PBE gives Ge a Poisson's ratio (Hill average) of 0.181, a longitudinal speed of sound in a polycrystal of 4.772 km/s, a transverse speed of sound in a polycrystal of 2.979 km/s and an elastic Debye temperature of 335.7 K. In experiments on it, the Poisson's ratio is 0.207 (isotropic average of measured elastic constants), the longitudinal speed of sound is 5400 m/s, or 5.4 km/s, the transverse speed of sound is 3.1 km/s (293 K) and the Debye temperature is 370 K (diamond, 0 K). r²SCAN gives InP (remark: doubtful) a Poisson's ratio (Hill average) of 0.285, a transverse speed of sound in a polycrystal of 2.704 km/s and an elastic Debye temperature of 303.9 K. Experiment gives it a Poisson's ratio of 0.36, a transverse speed of sound of 3.08 km/s and a Debye temperature of 321 K. PBE gives Cr₃Mo (space group No. 225) a Poisson's ratio (Hill average) of 0.303, a longitudinal speed of sound in a polycrystal of 7.031 km/s, a transverse speed of sound in a polycrystal of 3.737 km/s and an elastic Debye temperature of 533.4 K. LDA gives antiperovskite Ca₃GeN a Poisson's ratio (Hill average) of 0.228, a longitudinal speed of sound in a polycrystal of 6.140 km/s, a transverse speed of sound in a polycrystal of 3.644 km/s and an elastic Debye temperature of 437.8 K. PBE gives body-centered cubic Ta a Poisson's ratio (Hill average) of 0.344, a longitudinal speed of sound in a polycrystal of 4.177 km/s, a transverse speed of sound in a polycrystal of 2.035 km/s and an elastic Debye temperature of 258.4 K. In experiments on Ta (Im-3m), the Poisson's ratio is 0.342 (bcc), the longitudinal speed of sound is 4.113 km/s (298 K, quasi-isotropic), the transverse speed of sound is 2036 m/s, or 2.036 km/s (293 K) and the Debye temperature is 240 K (compiled low-temperature limit). r²SCAN gives FeCoTi₂ (space group No. 225) (remark: doubtful) a Poisson's ratio (Hill average) of 0.255, a longitudinal speed of sound in a polycrystal of 6.379 km/s, a transverse speed of sound in a polycrystal of 3.660 km/s and an elastic Debye temperature of 511.6 K. r²SCAN gives PbNbO₃ (space group No. 221) a Poisson's ratio (Hill average) of 0.400, a longitudinal speed of sound in a polycrystal of 5.383 km/s, a transverse speed of sound in a polycrystal of 2.195 km/s and an elastic Debye temperature of 311.7 K. r²SCAN predicts that fcc Sc has a Poisson's ratio (Hill average) of 0.341, a longitudinal speed of sound in a polycrystal of 5.139 km/s, a transverse speed of sound in a polycrystal of 2.526 km/s and an elastic Debye temperature of 287.9 K. As measured, Sc (P63/mmc) has a longitudinal speed of sound of 5.57 km/s, a transverse speed of sound of 3.07 km/s and a Debye temperature of 360 K (compiled low-temperature limit). As measured, Sc (α, P63/mmc) has a Poisson's ratio of 0.279.